crystal, space group, case, functional, result, measured
zeta′-GaAg2, -, -, WC, calculated band gap 0.00 eV, -
Au7TlO4, C2/m, -, PBE, direction-averaged hole mass mh (harmonic mean) 0.428 m_0, -
monoclinic AlGaO3, -, -, PBE+D3(BJ), calculated band gap 3.38 eV, "AlGaO3 (alloy, R-3c): band gap = 6.45 eV (film, XPS energy-loss onset)"
cobalt metasilicate (CoSiO3), R-3, -, PBE+U, magnetization M 0.00 μ_B/atom, -
3C-silicon carbide, F-43m, -, r2SCAN, energy per atom referenced to the C2 structure -819.2 meV/atom, -
SnMoS3Se, P3m1, -, rVV10, K0 41 GPa, -
FeScBi2O6, R3, "+3% biaxial strain in the (11-20) plane, other dimensions held", PBEsol, magnetization M 0.50 μ_B/atom, -
Mo2As2O, R-3m, -, PBEsol, "near-Fermi-level density of states (DOS, window half-width ≈ 0.2 eV) 0.696 states/eV per atom", -
NbHfPb2O6, P4/mmm, -, MACE-MPA-0 (machine-learned potential), wavenumber of the lowest-lying optical phonon at the Brillouin zone centre (negative if imaginary) -66.83 cm⁻¹, -
Pt6Si5, P2_1/m, -, PBEsol, volume 15.1 A^3/atom, -
GeSiO4, I-4m2, -, PBEsol, volume 9.6 A^3/atom, -
HfZrNb2O8, C2/m, -, MACE-MPA-0 (machine-learned potential), wavenumber of the lowest-lying optical phonon at the Brillouin zone centre (negative if imaginary) -110.5 cm⁻¹, -
PdMn2SSe2, P3m1, -, PBEsol, crystallographic density Dx 6.585 g cm⁻³; average nearest-neighbor distance ⟨dNN⟩ 2.503 Å; a-axis length 3.669 Å; c-axis length 8.790 Å; average distance from the Pd site to its 3 nearest neighbors 2.477 Å, -
Cd3Be2S4Te, I-4m2, -, PET-OMat-S (machine-learned potential), formation enthalpy -0.62 eV per atom, -
B5AlN6, P3m1, -, PBEsol, volume 6.6 A^3/atom, -
Au3Ag2Sn, C2/m, +2.4% biaxial strain in the (001) plane, TPSS, "near-Fermi-level density of states (DOS, window half-width ≈ 0.2 eV) 0.263 states/eV per atom", -
ordered W0.5Mo0.5N, P6_3/mmc, -, PBEsol, K0 399 GPa, -
ordered Ta0.5Nb0.5C, R-3m, +0.75% biaxial strain in the (0001) plane, LDA, "near-Fermi-level density of states (DOS, window half-width ≈ 0.2 eV) 0.335 states/eV per atom; average electron speed at the Fermi level 7.568 10⁵ m/s; strain energy 2.048 meV/atom; average in-plane stress (σxx + σyy)/2 (tensile > 0) 4.728 GPa", -
HfTi2V2N5, R-3m, +0.8% uniaxial strain along [0001], PET-OMat-S (machine-learned potential), strain energy 0.595 meV/atom; uniaxial normal stress (compression negative) 2.450 GPa, -
ReWS3Te, P3m1, on the lattice of VReS3Te, LDA, magnetization M 0.00 μ_B/atom, -
NiPt3GeSi3, Pm, +3% uniaxial strain along [001], PBEsol, volume 14.6 A^3/atom, -
LuTlO2, R-3m, -, PBEsol, direction-averaged hole mass mh (harmonic mean) 0.525 m_0, -
cubic SrTiO3, Pm-3m, -0.75% biaxial strain in the (111) plane, r2SCAN, calculated Eg (direct) 2.648 eV, "unstrained SrTiO3 (perovskite, Pm-3m): smallest direct gap = 3.75 eV (ellipsometry)"
ordered Sr0.875Ca0.125TiO3, Pm-3m, +1% biaxial strain in the (111) plane, PET-OMat-S (machine-learned potential), strain energy 2.530 meV/atom; average in-plane stress (σxx + σyy)/2 (tensile > 0) 3.308 GPa, -